Calculated properties

NiSO4·H2O (C2/c) | RPBE | a-axis length 6.885 Å | b lattice parameter 7.950 Å | unit cell dimension c 7.654 Å | beta 115.37 degrees; vs experiment: a = 6.829, b = 7.605, c = 7.463 Å (monoclinic kieserite type (alpha), single crystal, 293 K, C2/c setting, single-crystal XRD, on the paper's own axes)
TlBiTe2 (R-3m) | r²SCAN | calculated band-gap energy 0.66 eV
inverse Heusler Fe2CoSi (F-43m) | B3LYP (remark: in its own antiferromagnetic order) | total magnetic moment per atom 0.00 μ_B/atom; vs experiment: saturation moment per atom = 1.22 μB (polycrystal, 5 K, SQUID magnetometry at 5 T)
hexagonal VB2 | PET-OMat (a learned potential that was trained on PBE), at its own relaxed structure and not DFT's | average volume per atom 7.9 A^3/atom; vs experiment: volume = 7.82 Å³/atom (diffraction)
delafossite CuAlO2 (R-3m) | HSEsol | electronic dielectric constant 4.64; vs experiment: electronic permittivity = 3.6 (single crystal, along c, refractive index from interference fringes)
2H-MoSe2 (P63/mmc) | vdW-DF3-opt2 | bulk modulus 51 GPa; vs experiment: bulk modulus = 45.7 GPa
Tl2O3 (Ia-3) | r2SCAN+D3 | E_form -0.82 eV per atom; vs experiment: formation enthalpy = -97.5 kcal/mol, or -0.846 eV/atom (298 K)
rock-salt SrTe (Fm-3m) | BLYP | E_form -1.87 eV per atom
c-BN | r2SCANh | highest zone-center phonon frequency with LO-TO splitting 1323 cm^-1 | ω_LO(q → 0) 1323 cm^-1; vs experiment: zone-centre LO phonon = 1310 cm⁻¹ (cubic)
pyrite FeS2 | revPBE+D3 | total magnetic moment per atom 0.00 μ_B/atom
K3Cr2P3S12 (P21/c) | GGA-PBE (remark: it relaxed far from the starting structure) | E_form -0.73 eV per atom
L12 YPd3 (Pm-3m) | GGA-PBEsol | E_form -0.87 eV per atom; vs experiment: formation enthalpy = -316 kJ/mol (direct synthesis calorimetry)
C-type Sc2O3 | r2SCAN+D4 | effective isotropic shear modulus μ 87.7 GPa | effective isotropic Young modulus Y 227 GPa | ν (polycrystalline) 0.295 | elastic stiffness coefficient c11 291 GPa | elastic stiffness coefficient c12 132 GPa | elastic stiffness coefficient c13 132 GPa; vs experiment: shear modulus = 90.52 GPa (sonic resonance), Young's modulus = 225 GPa (ceramic), Poisson's ratio = 0.288 (polycrystal, 99.8% dense, ultrasonic pulse-echo)
rock-salt TiC (Fm-3m) | r²SCAN | bulk modulus 264 GPa; vs experiment: bulk modulus = 242 GPa (rock-salt)
perovskite RbCoF3 | r2SCAN+rVV10 | E_form -2.65 eV per atom
hcp Ho (P6_3/mmc) | GGA-PBEsol | effective isotropic shear modulus μ 27.7 GPa | effective isotropic Young modulus Y 68.6 GPa | ν (polycrystalline) 0.237 | elastic stiffness coefficient c11 76.1 GPa | elastic stiffness coefficient c12 20.6 GPa | elastic stiffness coefficient c13 27.3 GPa; vs experiment: shear modulus = 26.7 GPa (low reliability), Young's modulus = 67.1 GPa (hcp), Poisson's ratio = 0.237 (hcp), C11 = 76.5 GPa (hexagonal, single crystal, 298 K), C12 = 25.6 GPa (295 K, measured values compiled by Hearmon), C13 = 21 GPa (hexagonal, single crystal, 298 K)